Simulation summary

Task: estimate the MACE-MPA-0 (machine-learned potential) result for Ti4GaC2S (P-6m2).
Answer: arithmetic mean of the Voigt and Reuss shear moduli 110.2 GPa, VRH Young's modulus 268.4 GPa, elastic constant C11 309.8 GPa, elastic constant C12 85.88 GPa, elastic constant C13 89.47 GPa and elastic constant C33 278.7 GPa

As measured, unstrained SrB2S4 (R-3) has a volume of 21.93 Å³/atom (diffraction).
Q: What does r2SCAN meta-GGA give for SrB2S4 (R-3) (+2% biaxial strain in the (0001) plane)?
A: The volume per atom is 23.1 Å³ per atom.

Q: What does r2SCAN meta-GGA give for iron(IV) chloride (I-42m, #121)?
A: The net magnetization is 0.80 μ_B/atom.

Task: estimate the PBEsol+DMFT result for Ti2Mo2C3 (R-3m).
Answer: largest lasting magnetic moment of any d shell in the paramagnetic regime 0.103 μB, maximum instantaneous local moment of a d shell 1.726 μB and quasiparticle mass enhancement 1/Z 1.115